compound & symmetry & system & method & remark & result & experiment \\
\hline
H5NBr2 & Imm2 & - & vdW-DF3-opt1 & without LO-TO splitting & maximum zone-center phonon frequency (no LO-TO splitting) 3160 cm^-1 & - \\
Zn2SeS & P-4m2 & - & PET-MAD-S 1.6 (machine-learned potential) & - & isotropic average of the lattice thermal conductivity tensor at 300 K 19.31 W/mK; κL (⊥ c, 300 K) 19.43 W/mK; c-axis phonon thermal conductivity κph at T = 300 K 19.08 W/mK; direction-averaged lattice contribution to the thermal conductivity at 300 K with every element isotopically pure 20.31 W/mK & - \\
ordered In0.2Al0.8P0.8As0.2 & R3m, #160 & +2% uniaxial strain along [1-100] & GFN1-xTB (tight binding) & - & strain energy per atom 2.366 meV/atom; applied uniaxial stress (σ > 0 for tension) 1.709 GPa & - \\
YZrLi2 & Fm-3m & on the lattice of YZrZn2 & PBEsol & - & average DOS within approximately ±0.2 eV of the Fermi level 1.327 states/eV per atom; ħω_p (directional average) 3.832 eV; ρ0λ averaged over transport directions 10.70 10⁻¹⁶ Ω m² & - \\
Ru3WO8 & Immm, #71 & - & BLYP & doubtful: it includes the strain energy of another functional's geometry & E_f -1.45 eV atom⁻¹ & - \\
marcasite-type iron diselenide & - & - & HSE06 & - & computed lowest direct band-gap energy E_dir 2.223 eV & - \\
alpha-CF4 & C2/c & at 4 GPa & HSE06+D3 & doubtful: the pseudopotential, basis or grid may have caused an error & lattice constant a 7.955 Å; lattice parameter b 3.929 Å; unit-cell edge length c 7.643 Å; density 2.787 g/cm3; relative volume change -21.86 % & CF4 (C2/c): a = 8.435, b = 4.32, c = 8.48 Å (diffraction, on the paper's own axes) \\
ordered Ta2W0.5Mo0.5Pt & Amm2, #38 & - & PET-OMAD-S (machine-learned potential) & - & lowest zone-center optical phonon frequency (negative if imaginary) 78.58 cm^-1 & - \\
TaW3Ni2 & Fmm2, #42 & - & HISS & - & lowest zone-center optical phonon frequency (negative if imaginary) 45.30 cm^-1 & - \\
Ti4O5 & I4/m, #87 & - & LDA & - & E_f -3.15 eV atom⁻¹ & - \\
Ti3VRh2Pt2 & Fmmm, #69 & - & r2SCAN & not the ground state; doubtful & mean separation ⟨d⟩ between titanium and its 12 closest neighbors 2.750 Å & - \\
HfTiW6 & Cmmm & - & SOGGA & - & average DOS within approximately ±0.2 eV of the Fermi level 0.894 states/eV per atom & - \\
ScHfRuPt & F-43m & - & WC & - & computed bandgap 0.00 eV & - \\
MgCd2ZnS4 & R3m & - & HSE06 & - & volume 23.4 Å^3/atom & - \\
TiVSi2 & Pmc21, #26 & - & PET-OMat-S (machine-learned potential) & - & E_f -0.58 eV atom⁻¹ & - \\
ordered Cs0.5Na0.5ZnP & P-3m1, #164 & - & r2SCAN & - & lattice constant a 4.050 Å; unit-cell edge length c 10.06 Å; density 4.049 g/cm3; mean nearest-neighbour distance 2.701 Å & - \\